Simulation summary

tetragonal ordered BeSn0.5Si0.5P2 in I-4, #82, +3% (001) biaxial strain; optB86b-vdW; theoretical minimum direct energy gap 1.260 eV
cubic BP, uniaxially strained by +2% along [110], zero transverse strain; HSE06 hybrid DFT; theoretical minimum direct energy gap 4.098 eV [experiment: BP (F-43m): smallest direct gap 4.25 eV (film, photo- and electroreflectance)]
trigonal ordered Sc0.5Al0.5N in P-3m1, #164; HSE06 hybrid DFT; theoretical minimum direct energy gap 2.485 eV
Al2Se5 in I4/m, -2% uniaxial strain along [100]; HSE06 hybrid DFT; theoretical minimum direct energy gap 2.499 eV
monoclinic Al3AsPSb in Cm, #8, +2.25% [010]/[001] shear strain; TPSSh; theoretical minimum direct energy gap 1.459 eV
tetragonal ordered Mg0.5Zn0.5O in P4/mmm, #123, uniaxial [110] strain of +1.5%; HSE06 hybrid DFT; theoretical minimum direct energy gap 4.442 eV [experiment: Mg0.5Zn0.5O (alloy, P63mc): band gap 4.5 eV (film)]
BeCdO2 in Pmn21; HSE06 hybrid DFT; theoretical minimum direct energy gap 2.837 eV
monoclinic ordered BeSnP0.5As1.5 in C2, #5, -1.5% (001) biaxial strain; HSE06 hybrid DFT; theoretical minimum direct energy gap 1.400 eV; E_strain 4.535 meV/atom; avg. in-plane stress (+ = tension) -2.292 GPa
orthorhombic S5SeZn6 in Pmm2, #25; DFT-LDA; theoretical minimum direct energy gap 1.560 eV
triclinic AsInSSe3 in P1, #1; GW (G0W0@r2SCAN); theoretical minimum direct energy gap 2.310 eV
RbNaS in P4/nmm, +1% uniaxial strain along [001], other dimensions held; HSE06@PBE; theoretical minimum direct energy gap 3.478 eV
triclinic MgSc2Se2Te2 in P1, #1; DD-RSH-CAM; theoretical minimum direct energy gap 3.287 eV
orthorhombic ordered Zn0.75Hg0.25S0.75Te0.25 in Pmm2, #25; DFT (PBEsol) (remark: doubtful: the gap is so narrow that the bands may be crossed or inverted); theoretical minimum direct energy gap 0.233 eV
orthorhombic ordered In0.75Al0.25As in Pmm2, #25; M06-SX; theoretical minimum direct energy gap 1.011 eV
rhombohedral F6HgPt in R-3, #148; r2SCAN+rVV10; theoretical minimum direct energy gap 2.422 eV
orthorhombic Au2BaP4 in Fddd, #70, -1% (010) biaxial strain; HISS; theoretical minimum direct energy gap 1.387 eV; E_strain 0.845 meV/atom; avg. in-plane stress (+ = tension) -0.580 GPa